Simulation summary

Compound	Space group	System	Theory	Calculated band gap [eV]	expt.
MoRbTeO6	P312, #149	-	r2SCAN meta-GGA	0.00	-
MoMgZn2	P4/mmm	-	r2SCAN meta-GGA	0.00	-
CdCaRb2F6	Fm-3m, #225	-	WC	5.02	-
Al4In4NAs7	R3m, #160	at p = 3 GPa	GAM	0.00	-
Cu3Au-type Pt3Ti	-	+2% axial strain along [111] at fixed cross-section	optB86b-vdW	0.00	-
PtMo2W	Ama2, #40	cell parameters taken from TiMo2Pt	HSE06 hybrid DFT	0.00	-
SnCdCl6	R-3, #148	-	DFT-LDA	1.95	-
Ga2Al2As3Bi	Fmm2, #42	-	HLE16	0.55	-
alpha-V2O5	Pmmn	-1% biaxial strain in the (001) plane	DFT-LDA	1.88	unstrained V2O5 (orthorhombic alpha-V2O5, Pmmn): optical gap 2.47 eV (powder, UV-Vis absorption)
ZnCu2SiS3Te	Cm, #8	-	HISS	2.39	-
SrGeTeO6	P312	-	B3LYP	5.35	-
TaNb2S2Se4	P3m1	on the lattice of TaPt2S2Se4	rVV10	0.00	-
Hf2PdAg	Fm-3m	-	r2SCAN+rVV10	0.00	-
Al2BiLaO6	R3, #146	+3% (0001) biaxial strain	WC	3.19	-
GaPdSrBa	R3m, #160	at p = 6 GPa	vdW-DF	0.00	-
Ni5Zr	Cmmm, #65	+1.6% axial strain along [010] at fixed cross-section	r2SCAN meta-GGA	0.00	unstrained Ni5Zr (AuBe5 type, F-43m): band gap 0 eV (a metal, no gap)